First-principles data

compound; space group; system; method; remark; result; observed
BaY2O4; Pnma, No. 62; -; DFT-r2SCAN; -; "κ_L along a at 300 K (BTE, r2SCAN) 3.97 W/mK; lattice thermal conductivity along the b axis at 300 K (BTE, r2SCAN) 8.62 W/mK; lattice thermal conductivity along the c axis at 300 K (BTE, r2SCAN) 3.38 W/mK; phonon mean free path at 50% cumulative lattice thermal conductivity at 300 K (BTE, r2SCAN) 31.2 nm; direction-averaged phonon thermal conductivity of the isotopically pure crystal at 300 K from the Boltzmann transport equation with r2SCAN 5.34 W/mK; relative weight of four-phonon processes in the scattering of heat-conducting phonons at 300 K (r2SCAN Boltzmann transport) 5.0 %"; thermal conductivity 3.1 W/(m K) (orthorhombic, 298 K), thermal conductivity 3.9 W/(m K) (polycrystal, 88% dense, 298 K, laser flash with Neumann-Kopp heat capacity)
SrSmCoO4; I4mm; -; r2SCANh; 4f moments left out; net magnetic moment μ 0.00 μB/atom; -
ScInTe2; R-3m, No. 166; -; DFT-r2SCAN; -; "phonon mean free path at 50% cumulative lattice thermal conductivity at 300 K (BTE, r2SCAN) 6.2 nm; relative weight of four-phonon processes in the scattering of heat-conducting phonons at 300 K (r2SCAN Boltzmann transport) 23.3 %"; -
kyawthuite (BiSbO4); -; temperature: 300, mass of: Bi, mass: 45.0; Boltzmann equation in r2SCAN, with Bi's mass set to 45; -; "coherence fraction κ_C/(κ_P + κ_C) at 300 K from r2SCAN BTE calculations with one element's mass modified 3.80 %; r2SCAN BTE 4ph share of heat-carrying phonon scattering at T = 300 K with mass substitution on one element 6.1 %; phonon MFP at 50% κ_L accumulation at 300 K from the r2SCAN BTE with the atomic mass of one element modified 38.5 nm; a-axis lattice thermal conductivity κ_lat at 300 K with mass substitution on one element (r2SCAN, phonon BTE) 9.06 W/mK; b-axis lattice thermal conductivity at 300 K (BTE, r2SCAN) with the atomic mass of one element changed 9.28 W/mK; phonon thermal conductivity in the c direction at 300 K from the BTE with r2SCAN force constants and one element assigned a different mass 11.62 W/mK"; -